formula; space group; system; theory; remark; theoretical lowest direct band-gap energy E_dir [eV]; expt.
Cu3TaSe2S2; Cmm2; +2% biaxial strain in the (001) plane; DFT (PBE); -; 2.079; -
ScZn2Se3F; P-6m2; under 2 GPa; r2SCAN meta-GGA; -; 1.632; -
CuAu-I ordered InGaAs2; P-4m2; +1.5% biaxial strain in the (001) plane; SCAN; doubtful: the gap is so narrow that the bands may be crossed or inverted; 0.028; unstrained Ga0.5In0.5As (alloy, F-43m): band gap = 0.81 eV
Ba2ZrTiO6; Fm-3m; -; DFT (PBE); -; 2.341; -
ordered Ge2.5Si0.5N4; Pm; -; HSE06 hybrid DFT; -; 4.044; -
ordered W0.5Mo0.5Se2; P-6m2; +2.4% equibiaxial strain in (0001), other strain components zero; DFT-LDA; -; 1.117; unstrained W0.5Mo0.5Se2 (alloy, P63/mmc): smallest direct gap = 1.6 eV (80 K, reflectance)
ordered Hf0.75Zr0.25O2; P2/m; -; HSE06@PBE; -; 5.707; -
ordered Ba0.5Ca0.5F2; R-3m; -; r2SCAN meta-GGA; -; 7.208; -
ZnGaAlO4; Imma; +4.5% (100) biaxial strain; DFT-LDA; -; 2.463; -
Zn2Sb2O5; P-3m1; -; DFT-LDA; doubtful: the gap is so narrow that the bands may be crossed or inverted; 0.913; -
ordered ScGa0.5Al0.5O3; Cm; -; HSE06 hybrid DFT; -; 4.663; -
hexagonal La2O3; P-3m1; -; r2SCANh; -; 5.215; La2O3 (C-form, Ia-3): optical gap = 5.6 eV (film, onset of strong absorption, UV absorption edge)
GeSiN2O; Cc; -; PBE0@PBE; -; 5.951; -
La2ScAlO6; P4/mmm; -; GW (G0W0@PBE); -; 4.118; -
SrTiO3; P4mm; -; HSE06 hybrid DFT; -; 3.764; SrTiO3 (cubic perovskite): smallest direct gap = 3.75 eV (Γ-Γ)
perovskite KZnF3; Pm-3m; +2% uniaxial strain along [001]; rSCAN; -; 6.419; -
ordered Ge0.8Si0.2; I-4m2; -; HSEsol; -; 0.881; Ge0.8Si0.2 (hexagonal (lonsdaleite, 2H) random alloy, P63/mmc): band gap = 0.57 eV (nanostructure, 4 K, photoluminescence)
Sr3Hf2SnO9; P4/mmm; under 5 GPa; LAK; -; 4.832; -
Rb2MoO4; Fd-3m; -; HSE06@PBE; -; 6.455; -
anatase TiO2; -; -; HSE06 hybrid DFT; -; 3.886; smallest direct gap = 3.5 eV (anatase)
Y2GeSiO7; Cm; +2% strain along [001], no Poisson relaxation; HSE06@PBE; -; 6.274; -
antiperovskite Ca3SnO; Pm-3m; -; r2SCAN meta-GGA; doubtful: the gap is so narrow that the bands may be crossed or inverted; 0.142; -
CdZnTe2; R3m; -; HSE06@PBE; -; 1.335; -
zinc-blende SiC; -; +1.5% strain along [110], no Poisson relaxation; GW (G0W0@PBEsol); -; 5.419; unstrained SiC (3C, F-43m): smallest direct gap = 6.0 eV (298 K)
Sc2YN3; Immm; -; HSE06 hybrid DFT; -; 1.608; -
B8 BeS; -; -; HSE06@PBE; -; 4.523; -
BaSrZrSnO6; F-43m; -; DFT (PBEsol); -; 4.318; -
ordered In0.5Ga0.5S; P-6m2; +0.75% (0001) biaxial strain; HSE06@PBE; -; 1.655; -
K2NiF4-type Sr2ZrO4; -; -4.5% (001) biaxial strain; HSE06@PBE; -; 5.749; -
MoSeTe; Pm; +1.6% biaxial strain in the (001) plane, other dimensions held; HSE06@PBE; -; 1.238; -
Sc2Ge2Te5; P-3m1; +1.5% equibiaxial strain in (0001), other strain components zero; rev-vdW-DF2; -; 0.803; -
ordered Hf0.25Zr0.5Ti0.25O2; I-4; -; HSE06 hybrid DFT; -; 5.185; -